DFT results

## Al4Ni3 (#12), (100) in-plane biaxial strain of -2.4%
PET-OMAD-S (machine-learned potential) results
volume: 13.8 Å³/atom

## ZrNBr (zirconium nitride bromide), atomically thin sheet, +2% equibiaxial in-plane strain
LDA results
calculated smallest direct gap: 1.876 eV

## SiP (silicon phosphide), atomically thin sheet, at the lattice parameters of GeP
PBEsol results
ionization energy: 5.68 eV

## ordered Mg0.5Zn0.5O (#115), shear strain of +3.6% between the [110] and [001] directions
rigid-ion Morse (force field) results
lowest optical phonon at the zone centre (negative if imaginary): 125.7 cm⁻¹

## FeB-type titanium monosilicide, uniaxially strained by -1% along [001]
r2SCAN results
volume: 14.7 Å³/atom

## pyrite-type CdS2, uniaxially strained by +1% along [111]
HSE06@PBE results
calculated band gap: 2.10 eV

## SnSi3Ge4 (P3m1)
rSCAN results
density of states within about 0.2 eV of the Fermi level: 0.069 states/eV per atom

## Zr4CuLiSb6 (#121), uniaxially strained by -3% along [110]
vdW-DF-cx results
volume: 22.2 Å³/atom

## tetragonal β-bismuth oxide
PBE+D3(BJ) results
remark: doubtful: it includes the strain energy of another functional's geometry
energy of formation: -1.24 eV/atom
measured: Bi2O3 (P21/c): formation enthalpy -138 kcal/mol (298 K)

## ordered Hf0.75Ti0.25N (#166)
PBE results
volume: 11.2 Å³/atom

## CeCs3F6 (#225)
HSEsol results
largest spin moment on one atom: 0.929 μB

## NbTiN2 (#227)
MACE-MPA-0 (machine-learned potential) results
shear modulus (Hill average): 128.3 GPa
Young's modulus (Hill average): 335.1 GPa
highest zone-centre vibration of the computed cell: 550.0 cm⁻¹
energy relative to the P4/mmm order: -32.18 meV/atom
Poisson's ratio (Hill average): 0.306
longitudinal speed of sound in a polycrystal: 8.174 km/s

## In5PAs4 (Cm), -4.5% biaxial strain in the (001) plane, other dimensions held
AM05 results
energy relative to the unstrained cell: 51.23 meV/atom
mean in-plane stress, positive in tension: -7.162 GPa

## AlTaO4 (aluminum tantalate) (#13)
revPBE results
remark: doubtful: it includes the strain energy of another functional's geometry
energy relative to the P-4m2 structure: -207.0 meV/atom

## tetragonal cesium perrhenate (#141)
r2SCAN results
mean electron mass: 2.66 m_e

## AuInSb2 (#156)
LDA results
density of states within about 0.2 eV of the Fermi level: 0.524 states/eV per atom
mean Fermi velocity: 6.532 10⁵ m/s

## Sr2BaP2O8 (#166), (0001) in-plane biaxial strain of +4.5%
SevenNet-l3i5+D3(BJ) (machine-learned potential) results
energy relative to the unstrained cell: 24.44 meV/atom
mean in-plane stress, positive in tension: 5.989 GPa

## WCoP (#62), shear strain of +3.6% between the [010] and [001] directions
r2SCAN results
mean distance to the nearest neighbour: 2.232 Å
shortest distance from Co to its first shell of neighbours: 2.168 Å
longest distance from Co to its first shell of neighbours: 2.358 Å

## InBN2 (#8)
rVV10 results
energy of formation: -0.01 eV/atom

## ordered Al0.5Ga0.5N (#156)
WC results
hole mass (harmonic mean over directions): 0.643 m_e

## SnTiBa2O6 (#123), (001) in-plane biaxial strain of -1%
LDA results
hole mass (harmonic mean over directions): 1.305 m_e

## NiSnO2Cl2, sheet, +1.5% uniaxial strain along a shortest lattice vector, other dimensions held
revPBE results
calculated band gap: 0.00 eV

## Pd3As (#82), (001) in-plane biaxial strain of -1%
PBE results
calculated band gap: 0.00 eV

## Al2GaInN4 (#6), +1.5% axial strain along [100] at fixed cross-section
PBEsol results
energy relative to the unstrained cell: 2.731 meV/atom
uniaxial stress, positive in tension: 5.076 GPa

## PtNbSe2Te2 (#6), at the lattice parameters of VPtSe2Te2
r2SCAN+D3(BJ) results
density of states within about 0.2 eV of the Fermi level: 0.534 states/eV per atom

## VScSe2Te2 (#187), (0001) in-plane biaxial strain of +1%
PBE+D3(BJ) results
density of states within about 0.2 eV of the Fermi level: 0.547 states/eV per atom
spin polarisation near the Fermi level: -28.73 %
largest spin moment on one atom: 0.882 μB
energy relative to the unstrained cell: 1.370 meV/atom
mean in-plane stress, positive in tension: 0.995 GPa

## HfSnSeS3, sheet, -1.6% uniaxial strain in its plane, at right angles to a shortest lattice vector
PBE results
remark: doubtful: the gap is so narrow that the bands may be inverted
mean electron mass: 0.32 m_e

## GaAs (gallium arsenide) (#186), at the lattice parameters of InAs
GFN1-xTB (tight binding) results
shear modulus (Hill average): 22.94 GPa
Young's modulus (Hill average): 53.01 GPa
elastic constant C11: 58.08 GPa
elastic constant C12: 12.02 GPa
elastic constant C13: 6.96 GPa
elastic constant C33: 62.60 GPa
measured: unstrained GaAs (F-43m): shear modulus 46.6 GPa, Young's modulus 116 GPa

## PbSnS2 (#74)
PBEsol results
energy of formation: -0.50 eV/atom

## B2 NiAl (Pm-3m)
rSCAN results
density of states within about 0.2 eV of the Fermi level: 0.401 states/eV per atom
mean Fermi velocity: 7.558 10⁵ m/s
shear modulus (Hill average): 79.11 GPa
Young's modulus (Hill average): 206.4 GPa
elastic constant C11: 225.5 GPa
elastic constant C12: 151.6 GPa
measured: shear modulus 71.5 GPa (polycrystal, 295 K), Young's modulus 206 GPa (B2), C11 212 GPa (B2, single crystal, 298 K), C12 135.4 GPa (single crystal)

## ordered Ga1.5Al0.5O3 (#8)
PBEsol results
calculated band gap: 2.26 eV
measured: Ga1.5Al0.5O3 (alloy, monoclinic beta, C2/m): band gap 5.15 eV (film, XPS energy loss onset)

## HfCoO3 (#148)
PET-OMat-S (machine-learned potential) results
elastic constant C44: 53.19 GPa
Poisson's ratio (Hill average): 0.327
longitudinal speed of sound in a polycrystal: 5.335 km/s
transverse speed of sound in a polycrystal: 2.705 km/s
elastic Debye temperature: 397.5 K